At the HSE06 level, YTlS2 (space group R-3m) shows a calculated band gap of 2.07 eV. At the HSE06 level, chalcopyrite AgAlS2 (space group I-42d) (uniaxial strain ε = +2% along [001]) shows a calculated band gap of 3.16 eV. In the lab, unstrained AgAlS2 (I-42d) shows a band gap of 3.13 eV (single crystal, room-temperature gap). At the HSE06 level, ordered Mg0.25Zn0.75Se0.75Te0.25 (space group P3m1) (ε_biax = -1% in the (11-20) plane) shows a calculated band gap of 1.50 eV. At the r2SCAN-L level, NdRh2Pt3 (space group Cmmm) shows a calculated band gap of 0.00 eV. According to HSE12s, W2AlC (space group P6_3/mmc) ((10-10) biaxial strain, ε∥ = -2.25%, ε⊥ = 0) has a calculated band gap of 0.00 eV. At the TPSS level, α-cristobalite SiO2 (space group P4_12_12) (uniaxial strain ε = +1% along [001]) shows a calculated band gap of 6.03 eV. Measurements on unstrained SiO2 (amorphous, fused silica) find a band gap of 9.0 eV (298 K). At the HSE06 level, TaPtGa (space group F-43m) (+2% uniaxial deformation along [110], cell otherwise fixed) shows a calculated band gap of 1.53 eV. According to TASK, HgF2 (space group Pnma) has a calculated band gap of 2.29 eV.